Simulation summary

Nb2AsP [Imm2] was studied in PBE, where its formation energy per atom equals -0.86 eV atom⁻¹.
Within r2SCAN, the (001) surface of α-Bi2Pd [C2/m] (16.8 Å film) is found to have a near-Fermi-level density of states (DOS, window half-width ≈ 0.2 eV) of 0.482 states/eV per atom.
a 6H-ZnS(10-10) slab (11.1-Å-thick slab) was studied in PBE, where its ionization energy equals 5.15 eV. When ZnS (phase not stated) is measured, the ionisation energy is 7.5 eV.
Within HSE06@PBE, a BaSrO2(11-20) slab [R-3m, No. 166] (5.7-Å-thick slab) is found to have a calculated min. direct gap of 2.284 eV.
HfVS4 [C2/m, No. 12] was studied in HSE06, where its maximum site-projected spin moment equals 1.004 μ_B.
Within PBE, Sc2NiAl3 [P-3m1] (remark: doubtful: it includes the strain energy of another functional's geometry) is found to have an energy relative to the composition-weighted average of ScAl and NiAl in their Pm-3m forms of 138.4 meV/atom.
Within LDA, a Co4SiGe(010) slab [P2_1/m, No. 11] (7.4-Å-thick slab) is found to have a work function φ of 4.92 eV.
An ultrathin sheet of 3R-NbSe2 (4 ML) was studied in LDA, where its near-Fermi-level density of states (DOS, window half-width ≈ 0.2 eV) equals 0.868 states/eV per atom.
Within PBEsol, a Ti2CSi(100) slab [Imm2, No. 44] (4.4-Å-thick slab) is found to have a near-Fermi-level density of states (DOS, window half-width ≈ 0.2 eV) of 0.915 states/eV per atom.
A neutral Si vacancy (VSi) in ZnSiO3 [R32, No. 155] (40-atom cell, chemical potentials of the pure elements) was studied in MACE-MPA-0 (machine-learned potential), where its formation enthalpy equals 10.37 eV.
Within PBE, a HfGeO4(010) slab [Cmmm, No. 65] (6.7-Å-thick slab) is found to have an E_surf of 0.84 J/m^2.
Within PBE, the (010) surface of Ga3As2Sb [Imm2] (18.5 Å film) is found to have a conduction band minimum below the vacuum level of 3.97 eV.
CuGaW2O8 [C2/c, No. 15] was studied in LDA (remark: doubtful: it includes the strain energy of another functional's geometry), where its formation energy per atom equals -2.19 eV atom⁻¹.
a Mg3ZnO4(11-20) slab [R-3m, No. 166] (7.5-Å-thick slab) was studied in PBEsol, where its conduction band minimum below the vacuum level equals 3.33 eV.
Within PBE, a neutral Mn vacancy (VMn) in MnTiO3 [R3c, No. 161] (40 atoms/cell) is found to have a total spin moment per cell of 3.002 μ_B and a maximum site-projected spin moment of 4.283 μ_B.
An ultrathin sheet of Tl2O [R-3m, No. 166] (2 ML) was studied in LDA, where its ionization energy equals 5.06 eV.
Within SevenNet-0 (machine-learned potential), Li4Mg [C2/m, No. 12] (remark: without LO-TO splitting) is found to have a highest phonon wavenumber at q = 0 (without LO–TO splitting) of 281 cm^-1.
A neutral Al vacancy (VAl) (next to 3 As and 1 P) in Al2AsP [P3m1, No. 156] (36 atoms/cell) was studied in PBE+D3(BJ) (remark: doubtful), where its total spin moment per cell equals 0.251 μ_B and its maximum site-projected spin moment equals 0.156 μ_B.
N substituting for C (N_{C}) (next to 6 Nb) in Nb3VC2 [P3m1, No. 156] (12.5% N doping) was studied in PBE, where its a-axis lattice constant equals 3.090 Å, its unit-cell parameter c equals 9.696 Å, its mean dopant-site bond length (CN = 6) equals 2.177 Å and its lattice volume change on a per-atom basis equals -0.343 %.
Within PBEsol, ZrTiSi2 [Pmn21] is found to have an a-axis lattice constant of 3.700 Å, a unit-cell edge length b of 6.697 Å, a unit-cell parameter c of 5.141 Å, a density of 5.090 g/cm³, a mean NN distance of 2.525 Å and a shortest interatomic distance of 2.426 Å.
Within PBE, a CoSi2(11-20) slab [P-3m1, No. 164] (7.0-Å-thick slab) is found to have a work function φ of 4.66 eV. In experiments on CoSi2 (Fm-3m), the work function is 4.77 eV (photoemission in ultrahigh vacuum).
a L21 TiRu2Al(110) slab (12.8-Å-thick slab) was studied in PBE, where its work function φ equals 4.38 eV.
Within PET-OMat-S (machine-learned potential), Ge7C [P-43m, No. 215] is found to have a bulk modulus B0 of 70 GPa.
Within r2SCAN, an ultrathin sheet of LiBiBr4 [C2/m, No. 12] (layer number N = 1) is found to have a conduction band minimum below the vacuum level of 4.37 eV.